Computed values

Li5ON [R-3m] by r2SCAN -> calculated VBM–CBM gap 2.73 eV
Tc<sub>2</sub>FeBe<sub>3</sub> [P6<sub>3</sub>/mmc, No. 194] by r2SCAN -> largest local moment 2.12 μB, μ_0M_s 0.00 T, absolute DOS spin polarization at E<sub>F</sub> 0.0 %, magnetic energy difference ΔE = E<sub>other</sub> − E<sub>FM</sub> (lowest-energy other order) -166 meV per magnetic atom
GdCu<sub>4</sub>In [F-43m, No. 216] by PBE -> mass density 9.04 g cm⁻³, cohesive energy (E<sub>coh</sub>) 3.62 eV/atom, Fermi-level density of states 0.04 per eV per atom
KFe3CuAs4 [P2] by r2SCAN+rVV10 (remark: the magnetic order is undecided) -> largest local moment 2.83 μB, μ_0M_s 0.18 T, absolute DOS spin polarization at E<sub>F</sub> 22 %
tetragonal TlS [I4/mcm, No. 140] by r2SCAN+rVV10 -> ΔE<sub>f</sub> -0.33 eV/atom [measured: formation enthalpy -52.72 kJ/mol (298 K)]
DyMn<sub>4</sub>O<sub>8</sub> [Cm, No. 8] by r2SCAN (remark: 4f moments left out) -> total magnetic moment per atom 0.23 μB per atom
MnTiF<sub>6</sub> [R-3, No. 148] by PBE -> cell volume per atom 15.8 Å^3/atom
La<sub>2</sub>MnGaO<sub>6</sub> [P2<sub>1</sub>/c, No. 14] by r2SCAN+U -> ΔE<sub>f</sub> -3.03 eV/atom
SrPt3B2 [P6/mmm] by r2SCAN -> cell volume per atom 14.5 Å^3/atom
La<sub>2</sub>CuO<sub>4</sub> [P4/nmm, No. 129] by r2SCAN -> calculated VBM–CBM gap 0.65 eV
Na7Ni12Te6O36 [P2] by r2SCAN+U -> cell volume per atom 12.8 Å^3/atom
CaFeOSe [Pnma, No. 62] by r2SCAN -> largest local moment 3.03 μB, μ_0M_s 0.00 T, magnetic energy difference ΔE = E<sub>other</sub> − E<sub>FM</sub> (lowest-energy other order) -123 meV per magnetic atom [measured: CaFeOSe (Cmc21): ordered moment 3.52 μB (for Fe, 5 K, powder neutron diffraction)]
Ag<sub>5</sub>Fe<sub>3</sub>Al<sub>2</sub>S<sub>10</sub> [C222, No. 21] by r2SCAN -> largest local moment 3.49 μB, μ_0M_s 0.00 T, magnetic energy difference ΔE = E<sub>other</sub> − E<sub>FM</sub> (lowest-energy other order) -333 meV per magnetic atom
BaLa<sub>3</sub>O<sub>4</sub>N [Cmc2<sub>1</sub>, No. 36] by PBE -> ΔE<sub>f</sub> -2.69 eV/atom
EuTa<sub>2</sub>O<sub>6</sub> [C2/m, No. 12] by PBE -> ΔE<sub>f</sub> -2.97 eV/atom
Pa<sub>3</sub>USb<sub>5</sub> [P6<sub>3</sub>/mcm, No. 193] by PBE -> cell volume per atom 26.4 Å^3/atom
AgAu<sub>2</sub>I<sub>3</sub> [C2/m, No. 12] by r2SCAN+rVV10 -> calculated VBM–CBM gap 1.91 eV
CuMn<sub>5</sub>O<sub>8</sub> [I-4m2, No. 119] by r2SCAN -> largest local moment 3.88 μB, μ_0M_s 0.78 T, absolute DOS spin polarization at E<sub>F</sub> 100 %, magnetic energy difference ΔE = E<sub>other</sub> − E<sub>FM</sub> (lowest-energy other order) -29 meV per magnetic atom
CoPdH<sub>2</sub> [R-3m, No. 166] by r2SCAN -> total magnetic moment per atom 0.00 μB per atom
chalcopyrite CdSnP2 [I-42d] by r2SCAN -> total magnetic moment per atom 0.00 μB per atom
NbWO3Br5 [P1] by vdW-DF3-opt2 -> calculated monolayer E<sub>g</sub>,dir − E<sub>g</sub> 0.00 eV, depth of the highest occupied state below the vacuum level in an isolated layer 6.78 eV, work function difference ΔΦ between the two faces of a free-standing layer 0.02 eV, calculated band gap shift of the free-standing single layer relative to the bulk -0.03 eV, net magnetic moment per unit area of a freestanding monolayer 0 μB per nm²
Pt<sub>2</sub>CrO<sub>6</sub> [C2/m, No. 12] by r2SCAN+U -> cell volume per atom 10.8 Å^3/atom
EuCO<sub>3</sub> [P2<sub>1</sub>/m, No. 11] by r2SCAN+U, with Eu²⁺ and U = 5 eV -> position of the lowest unoccupied 4f level (r2SCAN+U) 12.9 eV, energy position of the topmost occupied 4f state from r²SCAN+U 2.2 eV
ThUAs<sub>2</sub> [R-3m, No. 166] by r2SCAN (remark: the magnetic order is undecided) -> largest local moment 2.39 μB, μ_0M_s 0.29 T, absolute DOS spin polarization at E<sub>F</sub> 37 %, magnetic energy difference ΔE = E<sub>other</sub> − E<sub>FM</sub> (lowest-energy other order) 3 meV per magnetic atom
monoclinic Sr2FeSnO6 [P2_1/c] by r2SCAN+U -> largest local moment 3.55 μB, μ_0M_s 0.38 T, absolute DOS spin polarization at E<sub>F</sub> 100 %, magnetic energy difference ΔE = E<sub>other</sub> − E<sub>FM</sub> (lowest-energy other order) 28 meV per magnetic atom
SrB<sub>2</sub>O<sub>3</sub>F<sub>2</sub> [P2<sub>1</sub>2<sub>1</sub>2<sub>1</sub>, No. 19] by r2SCAN -> total magnetic moment per atom 0.00 μB per atom
Ba<sub>2</sub>GeH<sub>4</sub> [Fmm2, No. 42] by HSE06 -> total magnetic moment per atom 0.00 μB per atom
Tl<sub>4</sub>MoO<sub>5</sub> [P6<sub>3</sub>, No. 173] by r2SCAN -> total magnetic moment per atom 0.00 μB per atom
FeCrTe [F-43m, No. 216] by PBEsol -> mass density 8.21 g cm⁻³, Fermi-level density of states 1.11 per eV per atom
Mn2TaO6 [Cmmm] by r2SCAN+U -> mass density 6.78 g cm⁻³, signed distance to the hull of all other phases (positive above) 27 meV atom⁻¹, Fermi-level density of states 0.13 per eV per atom
Cs<sub>2</sub>NaInH<sub>6</sub> [P-3m1, No. 164] by G0W0 with the Bethe-Salpeter equation (from r2SCAN) -> lowest direct exciton energy (G0W0+BSE) 3.41 eV, calculated binding energy of the exciton associated with the optical gap 0.41 eV
Y5Pd2Sb [I4/mcm] by r2SCAN -> total magnetic moment per atom 0.00 μB per atom